DFT results

When a Pd dopant on an Al site (PdAl) (next to 6 Al and 6 Co) in Co2Al5 (P63/mmc, no. 194) (1 in 20) is calculated with r2SCAN meta-GGA, the unit-cell parameter a is 7.608 Å, the unit-cell parameter c is 7.587 Å, the average bond length at the dopant site (12 nearest neighbors) is 2.574 Å and the lattice volume change on a per-atom basis is 0.749 %.
When a neutral La antisite on the Ni site (LaNi) (site 2 of 3) in La2Ni4GeSi3 (P-4m2, no. 115) (30-atom cell, from the pure elements) is calculated with HSE06 hybrid DFT (remark: doubtful: it includes the strain energy of another functional's geometry), the E_f is 2.79 eV.
We ran r2SCAN meta-GGA on a Sn dopant on an Al site (SnAl) in Ba2Mg3Al (R-3m, no. 166) (1 in 4) and found that its substitution energy is -1.27 eV.
We ran optB88-vdW on a (11-20)-oriented surface of Sc3Sb2S (P-3m1, no. 164) (7.8 Å film) (remark: doubtful: it includes the strain energy of another functional's geometry) and found that its surface energy σ is 1.05 J/m2.
We ran DFT (PBEsol) on Ca3PdCu (P21/m, no. 11) and found that its DOS near E_F (about ±0.2 eV) is 0.465 states/eV per atom.
When In2Se5 (C2/m, no. 12) is calculated with SevenNet-l3i5+D3(BJ) (machine-learned potential), the ΔH_f is -0.32 eV per atom.
When a (311)-oriented surface of Pt3Al (Pm-3m, no. 221) (5.8 Å film) is calculated with HSE06 hybrid DFT (remark: doubtful: it includes the strain energy of another functional's geometry), the surface energy σ is 2.05 J/m2.
We ran r2SCAN0 on a neutral Zn antisite on the Br site (ZnBr) in RbZn2BO3Br2 (R32, no. 155) (36-atom cell) and found that its computed max. energy gap near E_F is 2.788 eV, its computed E_LUMO − E_HOMO is 2.488 eV, its total magnetic moment per cell is 1 Bohr magnetons and its largest on-site spin moment is 0.150 Bohr magnetons. When undoped RbZn2BO3Br2 (R32) is measured, the optical gap is 5.79 eV (UV absorption edge).
We ran GAM on a (100)-oriented surface of CoSn2 (I4/mcm, no. 140) (6.3 Å film) and found that its DOS near E_F (about ±0.2 eV) is 0.782 states/eV per atom.
We ran vdW-DF-C09 on the (001) surface of CrCoP (Pnma) (9.9 Å film) and found that its workfunction is 4.21 eV.
When a neutral interstitial F atom (F_i) in Bi2Sb2SeTe5 (C2/m, no. 12) (30-atom cell, from the pure elements) is calculated with optB88-vdW (remark: doubtful: it includes the strain energy of another functional's geometry), the E_f is -2.12 eV.
We ran BLYP on a neutral N interstitial in WRu3Si2 (P4/mmm) (24-atom cell) (remark: doubtful) and found that its DOS near E_F (about ±0.4 eV) is 0.406 states/eV per atom.
When a (110)-oriented surface of Hf2NbCN2 (I4mm, no. 107) (11.2 Å film) is calculated with HSE06 hybrid DFT, the computed band gap E_g is 0.00 eV.
We ran HSE06 hybrid DFT on a neutral vacancy on the Cl sublattice (VCl) in a sheet of RuTlOCl4 (28-atom cell) and found that its DOS near E_F (about ±0.4 eV) is 0.326 states/eV per atom.
When a (11-20)-oriented surface of LaAlSi2 (P-3m1, no. 164) (10.4 Å film) is calculated with DFT (PBEsol), the workfunction is 3.68 eV.
We ran r2SCAN meta-GGA on a (101)-oriented surface of TiNb (P4/nmm, no. 129) (11.6 Å film) and found that its workfunction is 3.76 eV.